Calculated properties

Th2P3S [Pmma, no. 51], wavelength: 633, thickness: 10 / r²SCAN, from the optical spectrum / free-carrier plasma frequency ωp 4.09 eV
LiCu4B10C10N10I5 [Pm, no. 6] / HSE06 / calculated min. direct gap 0.10 eV
Li2BeSnTe4 [Pm, no. 6], (10-1) surface / r²SCAN+rVV10 / surface energy γ 0.29 J/m²
MgGe2As2Se2 [R-3m] / r²SCAN+rVV10 / bulk elastic modulus 39 GPa
Al2TeSe4 [I4/m] / r²SCAN+rVV10 / formation enthalpy -0.72 eV per atom
V5S8 [C2/m, no. 12] / r²SCAN / formation enthalpy -1.17 eV per atom
Cr2O3 [R-3c] / r²SCAN / density 5.24 g/cm^3 / decomposition energy ΔEd (compound minus competing phases) -154 meV per atom / E_coh per atom 5.53 eV per atom [measured: density 5.21 g/cm³ (eskolaite, 298 K), cohesive energy 5.54 eV per atom (heats of formation)]
BeAl2SnP4 [I-4, no. 82] / r²SCAN / net magnetic moment μ 0.00 μB/atom
Cs8AuTl6In5 [P63/m] / r²SCAN+rVV10 / atomic volume 42.6 Å³ per atom
La2AsTe [P4/mmm], spin-orbit: if heavy / the Boltzmann equation for a metal (on r²SCAN's electron-phonon coupling, with PBEsol's spin-orbit correction) / intrinsic (phonon-limited) resistivity ρe-ph at T = 300 K (r²SCAN plus SOC correction, if any) 23.74 μΩ-cm / phonon-limited resistivity at 300 K along the most conductive direction (r2SCAN, with any spin-orbit correction) 23.10 μΩ-cm / resistivity along the most resistive direction divided by that along the least resistive (r²SCAN, any spin-orbit correction included) 1.09 / r2SCAN electron mean free path at 300 K, including any spin-orbit correction 9.4 nm / electron mean free time in the Drude model at 300 K 13.1 fs / line resistivity at 8 nm linewidth and 300 K (square cross-section, r2SCAN with any spin-orbit coupling correction) 42.8 μΩ-cm
Bi2WO6 [P2/c] / HSE06 / atomic volume 14.5 Å³ per atom [measured: Bi2WO6 (Pca21): volume 13.53 Å³/atom (296 K, diffraction)]
BaTi2O5 [C2, no. 5] / r²SCAN / formation enthalpy -3.39 eV per atom
Cu9Cd3O16 [P-4, no. 81] / r²SCAN+U (remark: the magnetic order is undecided) / net magnetic moment μ 0.04 μB/atom
YbBO3 [C2/c, no. 15], (010) surface / r²SCAN / ionisation energy 6.46 eV
SrThAs2 [Fd-3m, no. 227] / r²SCAN+rVV10 / net magnetic moment μ 0.00 μB/atom
Cu3Au3Nb2Se8 [R3m, no. 160] / r²SCAN / atomic volume 25.2 Å³ per atom
SrAl2O4 [C2, no. 5] / AMSET (on r²SCAN's bands) / μe in the photodiode 18.5 cm2/V·s / hole mobility in the photodiode 0.2 cm2/V·s
zinc-blende BP [F-43m, no. 216], (211) surface / r²SCAN (remark: may be polar) / surface energy γ 2.45 J/m²
Ra2PbTiO6 [Fm-3m, no. 225] / r²SCAN / energy of the next band above the CBM at the same k-point, relative to the CBM 1.90 eV / smallest energy separation to the next band among states near the valence band maximum 0.00 eV / hole effective mass in the lightest direction 2.08 m_e / effective hole mass mh* along the direction of largest mass 2.08 m_e / depth of the highest opposite-spin valence state below the valence band maximum 0.00 eV / energy separation between the highest and second-highest valence bands at the VBM k-point 0.00 eV
SrSn3S4 [R3] / r²SCANh / ion-clamped dielectric constant 7.49 / minimum optical phonon frequency at q = 0 59 cm-1 / maximum phonon frequency ω_max at Γ (with NAC) 305 cm-1
β-MgMoO4 / HSE06 / calculated min. direct gap 5.23 eV / calculated fundamental gap including spin–orbit effects 5.20 eV [measured: optical gap 4.97 eV (the energy at which the edge's Urbach tails converge, from 100 to 500 K, by optical absorption, on a single crystal), band gap 4.97 eV (single crystal, optical absorption edge)]
Al4GeO8 [P-4m2, no. 115] / HSE06 / calculated energy gap 5.75 eV
ZnSnP2 [Pmc2_1, no. 26] / r²SCAN+rVV10 / bulk elastic modulus 76 GPa [measured: ZnSnP2 (chalcopyrite, I-42d): bulk modulus 69.4 GPa (298 K)]
AgHg2AlTe4 [Pc, no. 7], temperature: 300, bands: hse06, doping: 19 / Boltzmann transport at a constant relaxation time (r²SCAN's bands fitted to HSE06's, with spin-orbit coupling) / Seebeck coefficient at 300 K and a hole concentration of 10¹⁹ cm⁻³ in the constant relaxation time approximation 210 uV/K / hole conductivity effective mass at 300 K and a carrier concentration of 10¹⁹ cm⁻³ 0.50 m_e / p-type complexity factor Nv*K* at 300 K and p = 10¹⁹ cm⁻³ 1.0 / p-type PF_max (300 K, τ = 10 fs) 4.0 μW/(cm K²) / (S²σ)_max for hole doping along the highest-PF axis (CRTA, τ = 10 fs, T = 300 K) 5.0 μW/(cm K²) / p-type power factor anisotropy at 300 K (best-axis peak over worst-axis value at the same doping) 1.4